Simulation summary

Calculations on Cd3Hg3SSe5 in P3m1 with Stillinger-Weber (force field) yield a volume of 27.4 Å3/atom.
Calculations on Ca₅Ge₃H in #140 ([100]–[001] shear strain: +4.5%) with PBE yield a nearest-neighbor distance averaged over all atoms of 2.566 angstrom, a shortest Ge–neighbor distance in the first coordination shell of 2.580 angstrom and a distance from Ge to its farthest first-shell neighbor of 3.921 angstrom.
With GFN1-xTB (tight binding), we obtain for Si₇C in #38 a volume of 19.1 Å3/atom.
With PBE, we obtain for YLuZr₂O₇ in #74 a calculated band gap of 2.52 eV.
Calculations on Zn3S2Te in P3m1 with Stillinger-Weber (force field) yield a bulk elastic modulus of 106 GPa.
With LAK, we obtain for Pd a density of states within about 0.2 eV of the Fermi energy of 2.195 states/eV per atom, a mean carrier speed at the Fermi energy of 2.592 10⁵ m/s, an arithmetic mean of the Voigt and Reuss shear moduli of 27.64 GPa, a modulus of elasticity (Hill average) of 77.42 GPa, an elastic stiffness constant C11 of 145.9 GPa and an elastic stiffness constant C12 of 122.0 GPa. Measurements on it find a shear modulus of 48 GPa (polycrystal, 298 K), a Young's modulus of 112 GPa, a C11 of 227.1 GPa (single crystal, 300 K) and a C12 of 176.04 GPa (fcc, single crystal, 300 K, adiabatic).
Calculations on LaAl₂N₃ in #164 with PBEsol yield a volume of 11.1 Å3/atom.
With PET-OMAD-S+D3(BJ) (machine-learned potential), we obtain for LiAlF₄ in #166 (P = 2.5 GPa) a volume of 9.1 Å3/atom.
With LDA, we obtain for ZnO an arithmetic mean of the Voigt and Reuss shear moduli of 40.30 GPa, a modulus of elasticity (Hill average) of 111.4 GPa, an elastic stiffness constant C11 of 214.3 GPa, an elastic stiffness constant C12 of 135.9 GPa and an elastic stiffness constant C13 of 122.3 GPa. As measured, ZnO (P63mc) has a shear modulus of 45.5 GPa (298 K, isotropic average from single-crystal elastic constants), a Young's modulus of 122 GPa (hexagonal, polycrystal, 293 K), a C11 of 209.7 GPa (single crystal, 300 K), a C12 of 121 GPa (wurtzite) and a C13 of 105.1 GPa (single crystal, 300 K).
Calculations on YSc2Al3N6 in Cm with r²SCAN yield a calculated band gap of 1.32 eV.
With r²SCAN+D3(BJ), we obtain for Ga₆Se₅S in #8 an average of the 4 shortest interatomic distances from the Ga site of 2.434 angstrom.
With LDA (VWN), we obtain for NbWS₂Se₂ in #187 (-1% (0001) biaxial strain) a density of states within about 0.2 eV of the Fermi energy of 0.483 states/eV per atom.
Calculations on ThPb₂ in #129 with PBEsol yield a volume of 30.1 Å3/atom.
Calculations on BAlSb2 in P-4m2 with PBE (remark: doubtful) yield an elastic stiffness constant C13 of 43.32 GPa, an elastic stiffness constant C33 of 124.9 GPa and an elastic stiffness constant C44 of 49.48 GPa.
With r²SCAN, we obtain for KZnCO₃F in #187 a formation energy per atom of -1.87 eV per atom.
With GFN1-xTB (tight binding), we obtain for NbW₂ReS₈ in #25 (remark: doubtful: it relaxed to a cell whose proportions differ from the given one's by over 8%) a lowest zone-center optical phonon frequency (negative if imaginary) of 21.60 cm^-1.
With MACE-MPA-0 (machine-learned potential), we obtain for InGaNAs in P3m1 (+1.2% uniaxial strain along [11-20]) a strain energy per atom of 0.588 meV/atom and a longitudinal stress in uniaxial tension (+) or compression (−) of 0.804 GPa.
Calculations on rock-salt RbCl in #225 with r²SCAN yield a formation energy per atom of -2.21 eV per atom. In the lab, RbCl (Fm-3m) shows a formation enthalpy of -430.4 kJ/mol, or -2.23 eV/atom (rock-salt, 298 K).
Calculations on CuSiSb₂ in #123 with PBE (remark: doubtful) yield a mean carrier speed at the Fermi energy of 10.26 10⁵ m/s.
Calculations on WReS4 in P-6m2 with r²SCAN+D3(BJ) yield a density of states within about 0.2 eV of the Fermi energy of 0.579 states/eV per atom.
Calculations on a sheet of TiSnSe4 (+2% biaxial strain in its plane) with PBE (remark: doubtful) yield a density of states within about 0.2 eV of the Fermi energy of 0.246 states/eV per atom.
With PBEsol, we obtain for ReMoO₆ in #11 (in the WMoO₆ lattice) a density of states within about 0.4 eV of the Fermi energy of 0.220 states/eV per atom.
Calculations on an ultrathin sheet of ordered PbS₀.₅Se₀.₅ with PBE yield a lowest zone-center optical phonon frequency (negative if imaginary) of 30.05 cm^-1.
With HSE06@PBE, we obtain for an ultrathin sheet of Sb₂Te₂Se (+1% equibiaxial in-plane strain) an E_vac − E_CBM of 3.99 eV.